When lithium metaphosphate (LiPO₃) (#33) is calculated with r2SCAN+rVV10, the V/N is 13.5 Å³/atom. In the lab, LiPO3 (P21/c) shows a volume of 11.91 Å³/atom (diffraction).
When Hg₂Sb₃Br (#15) (start: r²SCAN) is calculated with G₀W₀@r2SCAN, the smallest vertical quasi-particle gap at the G₀W₀ level with an r²SCAN reference is 1.51 eV and the difference between the direct and fundamental band gaps (G0W0 from r2SCAN) is 0.22 eV.
When W₂ScCsO₈ (#164) is calculated with HSE, the computed Eg is 5.78 eV.
We ran r2SCAN+rVV10 on lithium tetrafluoroaluminate (LiAlF₄) (#66) and found that its net magnetization is 0.00 μB per atom.
When Cd3ZnGe4O12 (I41/a) is calculated with r²SCAN, the ρ is 6.40 g/cm^3, the E_compound − E_competing phases is 3 meV/atom and the crystal binding energy relative to isolated atoms is 4.39 eV atom⁻¹.
When Y₂CF₂ (#164) is calculated with r²SCAN, the net magnetization is 0.00 μB per atom.
When Nd2Ti3O9 (C2/m) is calculated with r²SCAN, the ρ is 5.57 g/cm^3.
When GeAsP (Cmc21) is calculated with r2SCAN+rVV10, the highest hole effective mass in any crystal direction is 1.95 m_e, the splitting between the top two valence bands at the VBM is 0.19 eV, the closest approach in energy of the next band to the lowest conduction band in the vicinity of the CBM is 0.05 eV, the minimum energy spacing between the highest and second-highest valence bands near the band edge is 0.00 eV and the limited conduction-band density-of-states mass is 2.36 m_e.